{"formula": "tetragonal Zr2TiMoSi2(0 0 1) surface", "sg": "P-4m2", "xc": "r²SCAN", "work function Φ [eV]": 2.82}
{"formula": "L12 Ni3Ge", "sg": "Pm-3m", "xc": "r2SCAN+rVV10", "cell volume per atom [Å³/atom]": 10.9}
{"formula": "BiBO3", "sg": "R-3", "xc": "r²SCAN", "cell volume per atom [Å³/atom]": 18.7, "measured": "BiBO3 (P21/c): volume 13.07 Å³/atom (diffraction)"}
{"formula": "tetragonal Ac5Ni6Rh4B10C5", "sg": "I-4m2", "xc": "r²SCAN", "ρ [g/cm3]": 8.93, "energy relative to competing phases [meV per atom]": 27, "cohesive energy [eV/atom]": 6.04, "electronic density of states at the Fermi level N(EF) [per eV per atom]": 0.25}